Calculated properties

| formula | symmetry | theory | remark | volume [Å³/atom] | experiment |
|---|---|---|---|---|---|
| tetragonal MoO₄Zn | No. 88 | LDA | doubtful: it relaxed to a cell whose proportions differ from the given one's by over 8% | 10.3 | MoO4Zn (P-1): volume = 14.27 Å³/atom (diffraction) |